DFT results

With PET-MAD-S 1.6 (machine-learned potential), we obtain for rhombohedral Sr4N2FCl [R-3m] a ΔE_f of -1.90 eV atom⁻¹. With WC, we obtain for tetragonal ZnFe2RuC [P4/mmm] an atomic volume of 11.3 Å3/atom. Calculations on monoclinic HfMg4GeO8 [C2/m] with DFT-PBEsol yield a ΔE_f of -2.72 eV atom⁻¹. With MACE-MPA-0 (machine-learned potential), we obtain for orthorhombic BiCa2NaO5 [Immm] a ΔE_f of -2.01 eV atom⁻¹. Calculations on Zr3TiO8 [P-43m] (at 2.5 GPa) with TM (remark: doubtful) yield an effective mass of electrons of 2.76 mₑ. Calculations on RbCaCl3 [P4/mbm] (on the lattice of RbSrCl3) with DFT-PBEsol (remark: doubtful) yield a hole effective mass (harmonic mean over directions) of 1.980 mₑ. Calculations on rhombohedral ordered Hg0.5Zn0.5S0.5Se0.5 [R3m] with PET-MAD-S 1.6 (machine-learned potential) yield a B_0 of 57 GPa. Calculations on PtGe [P63/mmc] with optB88-vdW yield an atomic volume of 17.7 Å3/atom. In the lab, PtGe (Pnma) shows a volume of 16.08 Å³/atom (diffraction). Calculations on trigonal ScCuSe2 [P3m1] with DFT-HSE06 yield an atomic volume of 21.2 Å3/atom. With MGGAC, we obtain for HfZrIr2Co2Pb2 [P-4m2] a mean density of states in a window of roughly ±0.2 eV centred on E_F of 0.096 states/eV per atom, a spin polarization near E_F of 19.33 % and a maximum local spin moment of 1.758 Bohr magnetons. Calculations on tetragonal YLaNa2S4 [I-4m2] with DFT-HSE06 yield a calculated density of 3.491 g/cm^3, an average distance from each atom to its closest neighbor of 2.785 Å, an a-axis length of 5.655 Å, a lattice parameter c of 11.96 Å and a ⟨d⟩ from the Na site to its 6 NNs of 2.953 Å. Calculations on cubic double perovskite ZnUBa2O6 (+1.5% biaxial strain in the (001) plane) with PBEsol+SOC yield a strain energy of 3.123 meV atom⁻¹ and an average in-plane normal stress (+ tensile, − compressive) of 2.215 GPa. With PET-OMat-S (machine-learned potential), we obtain for orthorhombic VCa2O3 [Immm] an atomic volume of 12.9 Å3/atom. With DFT-HSE06, we obtain for tetragonal UNa4O5 [I4/m] (+2.25% uniaxial strain along [001]) a computed bandgap of 4.12 eV. Calculations on C18H10S4 [P-1] (at 2 GPa) with r2SCAN+D3(BJ) yield a computed bandgap of 0.86 eV. Calculations on orthorhombic TiHfMgO5 [Cmc2_1] with DFT-r2SCAN (remark: doubtful) yield an effective mass of electrons of 2.64 mₑ. Calculations on tetragonal AuMn [P4/mmm] (on the lattice of MnPd) with DFT-HSE06 yield a total magnetic moment per atom of 0.00 μB per atom. With DFT-r2SCAN, we obtain for orthorhombic CdAg2SiSe2Te2 [Fmm2] a computed direct band gap of 0.534 eV. Calculations on TiSi3NbC5 [P3m1] with LAK (remark: doubtful: it includes the strain energy of another functional's geometry) yield a ΔE_f of -0.14 eV atom⁻¹. Calculations on hexagonal Ru3Ta3GeSi2 [P-62m] with SevenNet-0 (machine-learned potential) yield a ΔE_f of -0.61 eV atom⁻¹. With DFT-HSE06, we obtain for orthorhombic Al6Zn6LuY2 [Fmmm] a Θ_D (elastic) of 411.2 K. Calculations on hexagonal In2PdY6 [P-62m] (+1.2% shear strain between [1-100] and [11-20]) with DFT-PBEsol yield a computed bandgap of 0.00 eV. Calculations on Ag4Pt [R-3m] with MACE-MPA-0 (machine-learned potential) yield an atomic volume of 17.2 Å3/atom. Calculations on tetragonal PdV [P4/mmm] with DFT-r2SCAN yield a calculated density of 9.389 g/cm^3, an a-axis length of 2.666 Å, a lattice parameter c of 3.915 Å and a ⟨d⟩ from the Pd site to its 12 NNs of 2.701 Å. Calculations on NaMg2AlSeS3 [Cm] (-2% biaxial strain in the (010) plane) with DFT-PBEsol yield an effective mass of electrons of 0.25 mₑ. With DFT-PBEsol, we obtain for rhombohedral UKF6 [R-3] a C44 of 4.19 GPa, a maximum local spin moment of 0.839 Bohr magnetons, a polycrystalline Poisson's ratio ν (Hill average) of 0.285, a polycrystalline longitudinal elastic wave velocity v_l of 2.005 km/s, a shear sound speed (polycrystalline) of 1.100 km/s and a Θ_D (elastic) of 142.4 K. Calculations on trigonal Ti2VSi3C6 [P3m1] (-2% uniaxial strain along [11-20]) with DFT-PBEsol yield an atomic volume of 11.2 Å3/atom. Calculations on trigonal Mo3VS7Se [P3m1] with SOGGA yield a computed bandgap of 0.00 eV. Calculations on monoclinic GaIn2P2As [Cm] with optB88-vdW (remark: doubtful: it includes the strain energy of another functional's geometry) yield a ΔE_f of -0.26 eV atom⁻¹. With DFT-HSE06, we obtain for cubic CrInCs2I6 [Fm-3m] (remark: not the ground state) a ΔE_f of -1.14 eV atom⁻¹. With PET-OMat-S (machine-learned potential), we obtain for cubic NiV [Pm-3m] a ΔE_f of 0.01 eV atom⁻¹. With TASK, we obtain for tetragonal Ni4CoMn3 [P4/mmm] (-3% biaxial strain in the (001) plane) a mean density of states in a window of roughly ±0.2 eV centred on E_F of 0.530 states/eV per atom, a spin polarization near E_F of -49.16 % and a maximum local spin moment of 3.630 Bohr magnetons.